With GGA-PBEsol, we obtain for ordered Al0.75Ga1.25SiO5 (space group P1) (remark: doubtful: the cell isn't fully relaxed) a theoretical band gap of 3.8 eV.
With HSE06+D3(BJ), we obtain for ordered InI0.5Cl0.5Br2 (space group P1) a theoretical band gap of 3.3 eV.
With HSE06, we obtain for PbMgZn2Se2Te2 (space group Cm) (on the lattice of PbZn2CdSe2Te2) (remark: doubtful: this method may have relaxed the cell to another structure than the given one; without LO-TO splitting) an ω_max(Γ) of 309 cm^-1.
Calculations on CsRbAgSb (space group Ama2) ((001) plane strained biaxially by +3%) with GW (G0W0@HSE06) yield a theoretical lowest direct bandgap of 2.059 eV.
With MACE-MPA-0 (machine-learned potential), we obtain for MgCdZnSe3 (space group P1) a volume per atom of 27 Å^3/atom.
Calculations on Y2InGe (space group Amm2) (in the La2InGe lattice) with r²SCAN yield an electronic DOS in a window of about ±0.2 eV centered on the Fermi energy of 0.675 states/eV per atom, an avg. Fermi velocity vF of 3.747 10⁵ m/s, a directionally averaged bare plasma frequency of 3.148 eV and a direction-averaged resistivity scaling figure of merit (ρ0λ) of 20.78 10⁻¹⁶ Ω m².
Calculations on La2Rh3Ge (space group R-3m) with r²SCAN yield a ρλ product along [001] of 10.75 10⁻¹⁶ Ω m².
With HSE06, we obtain for Na3ClBr2 (space group P-3m1) a formation energy per atom of -1.8 eV/atom.
Calculations on ordered AlAs0.2Sb0.8 (space group R3m) with r2SCAN+SOC yield a volume per atom of 28 Å^3/atom.
With GGA-PBEsol, we obtain for Mg2Zr3O8 (space group C2/m) (remark: doubtful) an effective mass of electrons of 1.27 m_0.
Calculations on CsNa2SbSeS3 (space group Cm) with r2SCAN+SOC yield a volume per atom of 31 Å^3/atom.
Calculations on Ta2ZnGa3 (space group R-3m) with GGA-PBEsol yield a volume per atom of 15 Å^3/atom.
With GGA-PBEsol, we obtain for In4N2PAs (space group I-4) a wavenumber of the lowest-lying optical phonon at the Brillouin zone centre (negative if imaginary) of 68.06 cm^-1.
With PBE0, we obtain for LaCuO2 (space group P63/mmc) (+1% biaxial strain in the (0001) plane, other dimensions held) a theoretical band gap of 4.6 eV.
Calculations on Na2PtP2 (space group Cmcm) with PET-OMAD-S (machine-learned potential) yield a bulk modulus B of 29 GPa.
Calculations on Sn2Ge5C (space group Cmm2) with r²SCAN yield a volume per atom of 22 Å^3/atom.
With GGA-PBEsol, we obtain for Rh3Cu6InSn2 (space group C2/m) a wavenumber of the lowest-lying optical phonon at the Brillouin zone centre (negative if imaginary) of 75.91 cm^-1.
With HSE06+D3(BJ), we obtain for AlTe (space group R-3m) (remark: without LO-TO splitting) an ω_max(Γ) of 461 cm^-1.
Calculations on Ba2GaTaO6 (space group Fm-3m) with LDA yield a directional harmonic mean hole mass ⟨1/mh*⟩⁻¹ of 1.222 m_0.
Calculations on Sr3Ca3GeO8 (space group C2/m) ((001) plane strained biaxially by +3%) with r²SCAN yield a volume per atom of 16 Å^3/atom.
Measurements on CoPt (P4/mmm) find an ordered moment of 1.7 μB (for Co, on a powder). Calculations on L10 CoPt (-1.2% uniaxial strain parallel to [110]) with BEEF-vdW yield an electronic DOS in a window of about ±0.2 eV centered on the Fermi energy of 1.113 states/eV per atom, an avg. Fermi velocity vF of 3.793 10⁵ m/s, a spin polarization ratio near the Fermi energy of -65.93 %, a highest spin magnetic moment among all atomic sites of 1.935 μB, an E_strain of 1.020 meV/atom and a uniaxial tensile stress (negative in compression) of -2.082 GPa.
Calculations on YSc2Ni3 (space group P4/mmm) with PET-OMat-S (machine-learned potential) yield a formation energy per atom of -0.4 eV/atom.
With r²SCAN, we obtain for TaNbC (space group P31m) a phonon-limited in-plane resistivity ρab at 300 K of 40.59 μΩ-cm, a ρc (phonon-limited, 300 K) of 27.95 μΩ-cm, an EPC constant λ of 0.339 and an electron mean free path at 300 K of 6.014 nm.
Calculations on B2 IrAl ((110) plane strained biaxially by +1.5%) with r²SCAN yield a theoretical band gap of 0.0 eV.